DFT results

6H-zinc(II) selenide (space group #186); WC; computed energy band gap 1.2 eV [measured: ZnSe (sphalerite, F-43m): band gap 2.58 eV (at Γ)]
OsTa2W (space group #225); DFT (PBE); ρ_calc 18.50 g/cc; average nearest-neighbor distance 2.779 Å; lattice parameter a 6.417 Å; mean bond length between the W site and its 8 nearest neighbours 2.779 Å
Na7Pt4Sb (space group #146); DFT (PBEsol); DOS within ~0.4 eV of E_F 0.327 states/eV per atom
CaO6SrTi2 (space group #121), +0.8% biaxial strain in the (001) plane; DFT-LDA; computed smallest direct gap 2.114 eV
chlorargyrite (silver(I) chloride), -3% biaxial strain in the (111) plane, other dimensions held; DFT (PBE); lowest zone-center optical phonon frequency (negative if imaginary) 117.5 1/cm; one-third of the trace of the high-frequency dielectric tensor 5.147; directionally averaged long-wavelength refractive index 2.269; Δn (n_e − n_o) 0.024 [measured: unstrained AgCl (Fm-3m): electronic permittivity 3.97, refractive index 2.0965 (at 500 nm, 297.05 K)]
SnBr2, sheet; PET-OMat-S (machine-learned potential); lowest zone-center optical phonon frequency (negative if imaginary) 48.07 1/cm
CHfN2Ti2 (space group #156); PET-OMat-S (machine-learned potential); G_H 163.3 GPa; VRH-averaged elastic modulus E 402.9 GPa; C11 465.8 GPa; C12 141.7 GPa; C13 150.6 GPa; C33 451.6 GPa
Ag (space group Fm-3m); DFT (PBE); cell volume per atom 18 A^3/atom [measured: volume 17.06 Å³/atom (diffraction)]
γ-ferrous orthosilicate (space group #227); DFT-LDA; DOS within ~0.4 eV of E_F 0.399 states/eV per atom; spin polarization P close to the Fermi level -99.94 %; largest on-site spin moment 3.654 μB [measured: Fe2SiO4 (fayalite, Pnma): ordered moment 3.83 μB (for Fe, 35 K, M2 site, neutron diffraction)]
spinel cadmium indate (space group #227); DFT (PBE) (remark: doubtful); hole effective mass m_h* harmonically averaged over directions 3.567 m₀
Al2MnW (space group #123); DFT (PBEsol); DOS within ~0.2 eV of E_F 0.640 states/eV per atom; mean carrier speed at the Fermi energy 3.655 10⁵ m/s; spin polarization P close to the Fermi level -3.07 %; largest on-site spin moment 2.498 μB
Ba4CaO15Sn5 (space group #123); MACE-MPA-0 (machine-learned potential); B_0 137 GPa
AgAl3 (space group #123), -3% biaxial strain in the (001) plane; r2SCAN meta-GGA (remark: without LO-TO splitting); highest optical phonon frequency at Γ 332 1/cm
NiSi2 (nickel disilicide) (space group #225); vdW-DF-cx; B_0 145 GPa
TaSi5C6 (space group Pm); DFT (PBE); computed energy band gap 0.0 eV
Al2InN4Y (space group #25); DFT (PBE); cell volume per atom 13 A^3/atom
AlCdInTe4 (space group #82); r2SCAN meta-GGA (remark: doubtful); effective mass of electrons 0.50 m₀
CoGa2La2Mn (space group #129); DFT (PBE); E_form -0.4 eV per atom
TiS2, sheet; HSE06 hybrid DFT; ionization potential (IP) 6.2 eV
Mo2NiRu2Si4 (space group #156); DFT (PBEsol); cell volume per atom 15 A^3/atom
O8Si3Ti (space group #156), +3% biaxial strain in the (10-10) plane; DFT-LDA; hole effective mass m_h* harmonically averaged over directions 1.401 m₀
Ge2O3H2 (space group R-3); r2SCAN+D3(BJ); hole effective mass m_h* harmonically averaged over directions 2.473 m₀
Cr3NiO16P4 (space group #6); PBE+U; magnetic moment per atom 0.4 Bohr magnetons per atom
ordered Hg0.5Cd0.5Se (space group #156); RPBE; cell volume per atom 32 A^3/atom